PBEsol run on B5P2As2Sb [Imm2, No. 44], Ga_B center (next to 2 As and 2 Sb), 1 of 25 replaced finished: ΔE_sub = 1.2 eV
PBEsol run on AlGeP(11-20) surface [P3m1, No. 156], thickness t = 9.8 Å finished: ionization energy = 5.1 eV
PBEsol run on Ti5TaCo4 [P4/mmm], (110) surface, 8.3 Å film finished: WF = 4.2 eV
SCAN+rVV10 run on Au3Sb2(10-11) surface [P-3m1, No. 164], thickness t = 9.5 Å finished: WF = 4.5 eV
r²SCAN run on ordered Cd0.25Zn0.75S(11-20) surface [R3m, No. 160], thickness t = 5.8 Å finished: calculated band-gap energy = 2.8 eV [experiment: Cd0.25Zn0.75S (alloy, P63mc): band gap 3.2 eV (film, optical absorption)]
HISS run on potassium manganese trichloride [P-1, No. 2], neutral V_Cl center (site 1 of 3), 30 atoms per supercell finished: calculated max. energy gap near EF = 3.235 eV, calculated gap between the highest occupied and lowest unoccupied levels = 1.484 eV, cell spin magnetic moment = 1 μ_B, maximum local spin moment = 4.500 μ_B
OFR2 run on YAg5Al7 [C2], neutral Al-on-Ag antisite (next to 4 Ag and 6 Al), 26-atom cell, from the pure elements (remark: doubtful: it includes the strain energy of another functional's geometry) finished: energy of formation = 0.4 eV
SOGGA run on CaRu2P2 [I4/mmm, No. 139], neutral V_Ca center, supercell size: 25 atoms, reference: pure elements (remark: doubtful: it includes the strain energy of another functional's geometry) finished: energy of formation = 3.5 eV
PBEsol run on Rb2LiRhH6(11-20) surface [P-3m1, No. 164], thickness t = 5.9 Å finished: surface energy γ = 0.3 J/m2
LDA run on Mo4C3Si [Pmm2], Ga substituting for Si, 1 in 4 (remark: doubtful: it includes the strain energy of another functional's geometry) finished: ΔE_sub = 1.4 eV
r²SCAN run on HfRuCo2B [P2/m, No. 10], Ir_Ru center, 1 of 6 replaced finished: density of states N(E) averaged over approximately EF ± 0.4 eV = 0.402 states/eV per atom, electron spin polarization in an energy window around EF = -31.75 %, cell spin magnetic moment = 6.001 μ_B, maximum local spin moment = 0.736 μ_B
DD-RSH-CAM run on Ba2BiNbO6 [R3, No. 146], neutral V_O center (3-fold site), 30 atoms per supercell finished: calculated max. energy gap near EF = 3.132 eV, calculated gap between the highest occupied and lowest unoccupied levels = 3.132 eV [experiment: Ba2BiNbO6 (double perovskite, R-3): band gap 2.8 eV (film, 300 K, UV-vis-NIR absorption)]
PET-MAD-S 1.6 (machine-learned potential) run on Ti3Nb2Al2 [R-3m, No. 166], neutral Nb_Ti center (next to 6 Al, 2 Nb and 6 Ti), supercell size: 28 atoms, reference: pure elements finished: energy of formation = 0.1 eV
PET-MAD-S 1.6 (machine-learned potential) run on Ta5Mo4Pt [P4/mmm, No. 123] finished: volume per atom = 17 A^3/atom
PBEsol run on CaIr4Zn8 [I4/mmm, No. 139] finished: C33 = 286.1 GPa, C44 = 70.64 GPa, Poisson's ratio (Voigt–Reuss–Hill average) = 0.300
r²SCAN+D3(BJ) run on Nb3ReSe8 [Cm], sheet, 2 layers finished: WF = 5.4 eV